First-principles data

| Crystal | Space group | Method | Result | expt. |
|---|---|---|---|---|
| Mn3GeC | Pm-3m | PBEsol+DMFT at 600 K with a fixed double counting, paramagnetic | PM-state E$_{gap}$ (DMFT) 0.0 eV; largest DMFT instantaneous on-site magnetic moment (z component) 3.03 μ_B; largest screened local moment along one axis from paramagnetic DMFT 2.58 μ_B | - |
| CoNb$_{4}$Si | No. 124 | PBEsol+DMFT at 600 K with a fixed double counting, paramagnetic | PM-state E$_{gap}$ (DMFT) 0.0 eV; mass renormalisation factor within DMFT 1.13; DMFT Sommerfeld coefficient C$_{el}$/T per formula unit 15.0 mJ/(mol K²); largest DMFT instantaneous on-site magnetic moment (z component) 1.74 μ_B; largest screened local moment along one axis from paramagnetic DMFT 0.10 μ_B | band gap = 0 eV (a metal, no gap) |